With r2SCAN, we obtain for TaNbO4 (I4_1md) a bulk modulus of 264 GPa.

Calculations on Sr2MnHfSe5 (Cmc2_1) with r²SCAN+rVV10 yield a cell volume per atom of 26 A^3/atom.

Calculations on ScWN3 (P21/m) with r2SCAN yield a band gap Eg neglecting spin-orbit coupling (r2SCAN) of 1.84 eV.

Calculations on Cu3In2(PO4)4 (P2_1/c) with r2SCAN yield a me* along a of 5.2 m₀ and a conduction-band effective mass along b of 41 m₀.

With HSE06, we obtain for tetragonal SrTiO3 (I4/mcm) a computed band-gap energy of 3.4 eV. In experiments on it, the band gap is 3.2 eV (single crystal, 4.2 K, spectroscopic ellipsometry).

Calculations on Y5Pt2O12 (C2/m) with r2SCAN (remark: metallic, and in good metals electrons carry most of the heat) yield a K/μ of 2.30, a vl of 6.14 km/s, a transverse acoustic velocity of 3.22 km/s, a Debye velocity of 3.60 km/s, a T_Debye of 453 K and a minimum phonon thermal conductivity of 1.2 W/m-K.

Calculations on NaAlPo2 (I4/mcm) with r²SCAN+rVV10 shifted to the HSE06 gap yield a computed energy difference ΔE (absorption onset minus band gap) of 0.51 eV, a direct absorption edge (α = 10 μm⁻¹) of 2.54 eV, an α_dir(589 nm) of 2.6 per μm and an ideal PCE at 0.5 μm absorber thickness (direct transitions only) of 17.8 %.

Calculations on Zr2FeIn (P4/mmm) with r2SCAN yield a cell volume per atom of 20 A^3/atom.